We ran DFT-PBEsol on Pb2TiSnO6 in No. 99 (+1% biaxial strain in the (001) plane) and found that its total energy per atom referenced to zero strain is 1.493 meV per atom and its mean in-plane stress (negative in compression) is 2.077 GPa.
We ran DFT (r2SCAN) on InBNSb in No. 156 and found that its mean atomic volume is 17.4 Å³ per atom.
We ran DFT-PBEsol on MgCdZn6O8 in No. 8 (+1% biaxial strain in the (001) plane) and found that its mean atomic volume is 12.4 Å³ per atom.
When Ta2SiGe in No. 47 is calculated with DFT-PBEsol, the heat of formation is -0.20 eV per atom.
When InCu3O2 in R-3m is calculated with DFT-PBEsol, the density of electronic states g(E) within roughly 0.2 eV on either side of the Fermi level is 0.078 states/eV per atom.
When Hf2Si3C5 in No. 156 is calculated with DFT-PBEsol (remark: doubtful), the hole conductivity effective mass (directional harmonic mean) is 1.478 m₀.
We ran MACE-MPA-0 (machine-learned potential) on HfMoCN in P3m1 (remark: doubtful: it relaxed to a cell whose proportions differ from the given one's by over 8%) and found that its bulk modulus B0 is 247 GPa.
When Fe3CoPt3Ni5 in Pmmm is calculated with EAM (force field), the minimum optical phonon frequency ω_min at the Γ point (imaginary modes negative) is 75.70 cm^-1.
When V2HfSi in No. 225 (+1% uniaxial strain along [001]) is calculated with MACE-MPA-0 (machine-learned potential), the mean atomic volume is 14.9 Å³ per atom.
We ran DFT-PBE on Zn3Mg3N4 in P2/m and found that its heat of formation is -0.28 eV per atom.
We ran DFT-PBEsol on caesium peroxide in No. 71 (+2% biaxial strain in the (100) plane) and found that its εs is 7.8.
We ran DFT-PBEsol on B3 beryllium monosulfide and found that its density is 2.408 g/cm3, its mean nearest-neighbour distance is 2.095 Å, its a is 4.839 Å and its mean distance between the beryllium site and the 4 closest atoms is 2.095 Å. Experiment gives it a density of 2.36 g/cm³ (ZnS type) and a = 4.862 Å (zinc blende).
When Ag3CuAl8 in C222 (+1.6% biaxial strain in the (001) plane, other dimensions held) is calculated with DFT-PBE (remark: doubtful), the density of electronic states g(E) within roughly 0.4 eV on either side of the Fermi level is 0.342 states/eV per atom and the total energy per atom referenced to zero strain is 5.152 meV per atom.
When HfTiS4 in P3m1 is calculated with r²SCAN+rVV10, the electron effective mass m* is 1.01 m₀.
We ran PW91 on BiRuO3 in No. 99 (remark: doubtful: it includes the strain energy of another functional's geometry) and found that its heat of formation is -0.82 eV per atom.
We ran DFT-PBEsol on double perovskite Ba2ScNbO6 and found that its heat of formation is -3.22 eV per atom.
When indium monophosphide (+2% biaxial strain in the (001) plane, other dimensions held) is calculated with CHGNet 0.3.0 (machine-learned potential), the total energy per atom referenced to zero strain is 6.470 meV per atom and the mean in-plane stress (negative in compression) is 1.840 GPa.
We ran DFT-PBEsol on Fe2PtNi in No. 65 (-1% uniaxial strain along [001]) and found that its density of electronic states g(E) within roughly 0.2 eV on either side of the Fermi level is 0.635 states/eV per atom, its mean Fermi speed is 4.343 10⁵ m/s, its spin polarisation in the vicinity of the Fermi level is -48.16 % and its maximum spin magnetic moment on a single atom is 2.800 Bohr magnetons.
We ran r²SCAN+D3(BJ) on tetragonal bismuth(III) oxybromide in No. 129 and found that its a is 3.923 Å, its cell parameter along the c axis is 8.166 Å, its density is 8.058 g/cm3, its mean nearest-neighbour distance is 2.609 Å, its shortest O–X distance (X in the first shell) is 2.326 Å and its largest O–ligand distance in the first coordination shell is 2.326 Å. When it is measured, a = 3.93, c = 8.13 Å (E0_1 type) and the density is 8.082 g/cm³ (tetragonal, 288 K).
We ran AM05 on hawleyite (cadmium monosulfide) and found that its mean atomic volume is 25.3 Å³ per atom. When it is measured, the volume is 24.81 Å³/atom (diffraction).
We ran DFT-PBE on NbMnCoAl in F-43m and found that its bulk modulus B0 is 204 GPa.
When Sr2CdFeO4 in I4/mmm (-0.8% biaxial strain in the (100) plane) is calculated with BLYP, the density of electronic states g(E) within roughly 0.2 eV on either side of the Fermi level is 0.550 states/eV per atom, the spin polarisation in the vicinity of the Fermi level is -71.22 % and the maximum spin magnetic moment on a single atom is 2.520 Bohr magnetons.
We ran DFT-PBEsol on Co2PdNi2 in No. 166 (-1% biaxial strain in the (0001) plane) and found that its a is 2.512 Å, its cell parameter along the c axis is 30.86 Å, its density is 10.09 g/cm3, its mean nearest-neighbour distance is 2.443 Å, its shortest Pd–X distance (X in the first shell) is 2.512 Å and its largest Pd–ligand distance in the first coordination shell is 2.631 Å.
When Si5GeN8 in No. 9 (+4.5% shear strain between [001] and [010]) is calculated with DFT-PBEsol, the calculated lowest direct bandgap is 4.115 eV.
We ran SevenNet-l3i5 (machine-learned potential) on HgSn4S5 in I4/mmm and found that its heat of formation is -0.33 eV per atom.
When TaNbN2 in No. 187 (at 6 GPa) is calculated with DFT-PBEsol, the calculated VBM–CBM gap is 0.00 eV.
When Cs2PbSnBr6 in P4/mmm is calculated with MACE-MPA-0 (machine-learned potential), the mean atomic volume is 42.2 Å³ per atom.
When 2H-SiC in P63mc (started as wurtzite) is calculated with SCAN, the calculated lowest direct bandgap is 4.471 eV. As measured, SiC (cubic, F-43m) has a smallest direct gap of 6.0 eV (300 K).
We ran PW91 on GaAlN2 in No. 141 (remark: doubtful: it includes the strain energy of another functional's geometry) and found that its heat of formation is -0.78 eV per atom.
When L10 IrMn (-1.2% biaxial strain in the (110) plane) is calculated with SevenNet-l3i5 (machine-learned potential), the mean atomic volume is 12.8 Å³ per atom. In the lab, unstrained IrMn (P4/mmm) shows a volume of 13.53 Å³/atom (diffraction).
When V2WTiO8 in Pm is calculated with CHGNet 0.3.0 (machine-learned potential), the mean atomic volume is 11.1 Å³ per atom.
When GaAlSb2 in No. 115 (+3% uniaxial strain along [110]) is calculated with DFT-PBE, the minimum optical phonon frequency ω_min at the Γ point (imaginary modes negative) is 59.12 cm^-1.